As measured, LiF (Fm-3m) has an optical gap of 12.61 eV (at an unstated temperature). Calculations on LiF (space group I4/mmm) with HSE06@PBE yield a calculated band gap E_g of 9.07 eV.
With r2SCAN, we obtain for Tl2CsScF6 (space group I4/m) (at 4 GPa) a cell volume per atom of 18.5 Å³ per atom.
With PBEsol, we obtain for HfSnO4 (space group Imma) a theoretical density of 6.613 g cm⁻³, an average nearest-neighbor distance ⟨d_NN⟩ of 2.092 Å, a unit cell dimension a of 6.304 Å, a b-axis lattice constant of 6.389 Å, a unit-cell parameter c of 9.007 Å and an average nearest-neighbor distance at the 3-coordinate O site of 2.100 Å.
With PBE+D3(BJ), we obtain for AsVSe4 (space group P-6m2) (on the lattice of SbVSe4) a net magnetic moment μ of 0.16 Bohr magnetons per atom.
With HSE06@PBE, we obtain for a free-standing 2D crystal of SnSSe a calculated minimum direct energy gap of 1.817 eV.
With r2SCAN, we obtain for LiAg2Cd (space group Fm-3m) (on the lattice of MgAg2Cd) a calculated band gap E_g of 0.00 eV.
In experiments on WB4 (P63/mmc), the volume is 7.42 Å³/atom (diffraction). Calculations on WB4 (space group Immm) with r2SCAN yield a cell volume per atom of 8.5 Å³ per atom.
When NbN (Fm-3m) is measured, the volume is 10.50 Å³/atom (diffraction). Calculations on NbN (space group Fm-3m) with PBE yield a cell volume per atom of 10.8 Å³ per atom.
Calculations on RbLuAg8Sb4 (space group C2/m) with PET-OMAD-S (machine-learned potential) yield a bulk modulus K of 58 GPa.
Calculations on ZrTa2IrSi4 (space group Pm) with PET-OMat-S (machine-learned potential) yield a formation enthalpy of -0.47 eV/atom.
Calculations on HfNbN2 (space group P-6m2) (+1.5% biaxial strain in the (0001) plane) with PBE yield a cell volume per atom of 11.5 Å³ per atom.
Calculations on a free-standing 2D crystal of TaNbSe2S2I4 with PBE (remark: doubtful) yield a CBM effective mass of 1.00 m_e.
Calculations on Na2H2AsI (space group Pm) with PBEsol yield a calculated minimum direct energy gap of 0.232 eV.
With MACE-MPA-0 (machine-learned potential), we obtain for CaTi2SnO6 (space group Fm-3m) a bulk modulus K of 188 GPa.
With LDA, we obtain for Ni2GeSi (space group Pmn2_1) (-1% biaxial strain in the (001) plane) a density of electronic states g(E) within roughly 0.2 eV on either side of the Fermi level of 0.300 states/eV per atom.
With AM05, we obtain for a free-standing 2D crystal of MnBi2S4 (+1% biaxial strain in its plane) a calculated band gap E_g of 0.85 eV.
Calculations on HfMg (space group Cmcm) with r2SCAN yield a cell volume per atom of 22.0 Å³ per atom.
Calculations on zinc blende SnGe with MS2 yield a density of electronic states g(E) within roughly 0.2 eV on either side of the Fermi level of 0.019 states/eV per atom.
In experiments on Rb2SnCl6 (Fm-3m), the formation enthalpy is -1529 kJ/mol, or -1.761 eV/atom (powder, 298 K, solution calorimetry). Calculations on vacancy-ordered double perovskite Rb2SnCl6 (space group Fm-3m) with PBEsol yield a formation enthalpy of -1.55 eV/atom.
Experimentally, unstrained VO (Fm-3m) has a volume of 8.57 Å³/atom (diffraction). Calculations on cubic VO (+3% biaxial strain in the (110) plane) with MACE-MPA-0 (machine-learned potential) yield a cell volume per atom of 11.4 Å³ per atom.
Calculations on cementite-type Co3C with PBEsol yield a net magnetic moment μ of 0.70 Bohr magnetons per atom.
Calculations on KCr3O8 (space group C2/m) with HSE06 yield a net magnetic moment μ of 0.25 Bohr magnetons per atom.
Calculations on CoPt3Ni2 (space group C2/m) (+0.75% biaxial strain in the (001) plane) with EAM (force field) yield an E_strain of 0.961 meV/atom and a half-trace of the in-plane stress tensor (compression negative) of 1.625 GPa.
With PBE, we obtain for LiCo2O4 (space group P2/m) (+1.5% uniaxial strain along [010]) (remark: doubtful) a net magnetic moment μ of 0.01 Bohr magnetons per atom.